Computed values

formula  space group  theory  result  lab value
Co2Pt2Ni5  #12  EAM (force field)  Hill shear modulus 66.08 GPa; VRH-averaged elastic modulus E 178.4 GPa; Poisson's ratio (Voigt–Reuss–Hill average) 0.350; isotropic aggregate V_P 4.716 km s⁻¹; transverse sound velocity v_t of the polycrystalline aggregate 2.265 km s⁻¹; Θ_D (elastic) 336.1 K  -
CsRb2Ag3P2  #166  DFT-r2SCAN  Hill shear modulus 11.46 GPa; VRH-averaged elastic modulus E 29.87 GPa; stiffness matrix element C11 39.41 GPa; stiffness matrix element C12 13.27 GPa; stiffness matrix element C13 19.56 GPa; stiffness matrix element C33 46.37 GPa  -
BaCa3Se4  #123  MACE-MPA-0 (machine-learned potential)  Hill shear modulus 28.24 GPa; VRH-averaged elastic modulus E 69.55 GPa; stiffness matrix element C11 78.07 GPa; stiffness matrix element C12 31.57 GPa; stiffness matrix element C13 18.28 GPa; stiffness matrix element C33 95.75 GPa  -
Mo2Ta3NbAl2C6  Pm  PET-MAD-S 1.6 (machine-learned potential)  Hill shear modulus 53.80 GPa; VRH-averaged elastic modulus E 150.0 GPa; maximum zone-centre phonon frequency ω_max of the modelled cell 763.5 1/cm; formation energy referenced to the R3m phases of MoNb2AlC3 and MoTa2AlC3 -2.641 meV/atom; Poisson's ratio (Voigt–Reuss–Hill average) 0.394; isotropic aggregate V_P 5.597 km s⁻¹  -
YNiAs  #63  SevenNet-l3i5 (machine-learned potential)  Hill shear modulus 42.82 GPa; VRH-averaged elastic modulus E 113.6 GPa; maximum zone-centre phonon frequency ω_max of the modelled cell 242.3 1/cm; Poisson's ratio (Voigt–Reuss–Hill average) 0.326; isotropic aggregate V_P 5.001 km s⁻¹; transverse sound velocity v_t of the polycrystalline aggregate 2.539 km s⁻¹  -
CdSnBi2  I-42d  PET-OMAD-S (machine-learned potential)  Hill shear modulus 11.11 GPa; VRH-averaged elastic modulus E 30.19 GPa; stiffness matrix element C11 44.27 GPa; stiffness matrix element C12 31.77 GPa; stiffness matrix element C13 30.96 GPa; stiffness matrix element C33 45.24 GPa  -
BaPt4B4  #87  PET-OMat-S (machine-learned potential)  Hill shear modulus 27.37 GPa; VRH-averaged elastic modulus E 77.77 GPa; stiffness matrix element C11 235.0 GPa; stiffness matrix element C12 129.5 GPa; stiffness matrix element C13 138.3 GPa; stiffness matrix element C33 195.7 GPa  -
HfZrMo4O16  #5  MACE-MPA-0 (machine-learned potential)  Hill shear modulus 36.39 GPa; VRH-averaged elastic modulus E 96.93 GPa; maximum zone-centre phonon frequency ω_max of the modelled cell 1007 1/cm; formation energy referenced to the C2/c phases of HfMo2O8 and ZrMo2O8 0.188 meV/atom; Poisson's ratio (Voigt–Reuss–Hill average) 0.332; isotropic aggregate V_P 5.373 km s⁻¹  -
NaMg2AlSe2S2  Fmm2  DFT-PBEsol  Hill shear modulus 12.48 GPa; VRH-averaged elastic modulus E 33.97 GPa; maximum zone-centre phonon frequency ω_max of the modelled cell 433.7 1/cm; formation energy referenced to the I-42m phases of NaMg2AlS4 and NaMg2AlSe4 4.585 meV/atom; Poisson's ratio (Voigt–Reuss–Hill average) 0.361; isotropic aggregate V_P 4.561 km s⁻¹  -
wurtzite InAs  P63mc  PET-OMat-S (machine-learned potential)  Hill shear modulus 24.91 GPa; VRH-averaged elastic modulus E 63.61 GPa; stiffness matrix element C11 82.55 GPa; stiffness matrix element C12 35.03 GPa; stiffness matrix element C13 23.41 GPa; stiffness matrix element C33 98.27 GPa  InAs (F-43m): shear modulus = 29.5 GPa (isotropic average of measured elastic constants), Young's modulus = 74 GPa
Rh3Cu3S8  #166  PET-MAD-S 1.6 (machine-learned potential)  Hill shear modulus 37.64 GPa; VRH-averaged elastic modulus E 100.9 GPa; stiffness matrix element C11 162.2 GPa; stiffness matrix element C12 82.51 GPa; stiffness matrix element C13 77.34 GPa; stiffness matrix element C33 150.7 GPa  -
Li2TeCl6  #162  SevenNet-0+D3(BJ) (machine-learned potential)  Hill shear modulus 8.50 GPa; VRH-averaged elastic modulus E 21.59 GPa; stiffness matrix element C11 41.01 GPa; stiffness matrix element C12 13.77 GPa; stiffness matrix element C13 5.88 GPa; stiffness matrix element C33 19.50 GPa  -
Ba2HfNbO6  Fm-3m  MACE-MPA-0 (machine-learned potential)  Hill shear modulus 79.74 GPa; VRH-averaged elastic modulus E 203.9 GPa; stiffness matrix element C11 285.6 GPa; stiffness matrix element C12 87.69 GPa; stiffness matrix element C44 69.00 GPa; Poisson's ratio (Voigt–Reuss–Hill average) 0.279  -
TiSi2C3  #44  DFT-PBEsol  Hill shear modulus 83.55 GPa; VRH-averaged elastic modulus E 220.0 GPa; Poisson's ratio (Voigt–Reuss–Hill average) 0.316; isotropic aggregate V_P 9.472 km s⁻¹; transverse sound velocity v_t of the polycrystalline aggregate 4.909 km s⁻¹  -
Ti3Pd3Ge2Si  #189  PET-OMat-S (machine-learned potential)  Hill shear modulus 65.79 GPa; VRH-averaged elastic modulus E 172.6 GPa; stiffness matrix element C11 239.0 GPa; stiffness matrix element C12 112.0 GPa; stiffness matrix element C13 119.3 GPa; stiffness matrix element C33 197.2 GPa  -
MgCeSn2  I-42m  MACE-MPA-0 (machine-learned potential)  Hill shear modulus 26.38 GPa; VRH-averaged elastic modulus E 67.67 GPa; stiffness matrix element C11 87.96 GPa; stiffness matrix element C12 33.32 GPa; stiffness matrix element C13 36.16 GPa; stiffness matrix element C33 79.81 GPa  -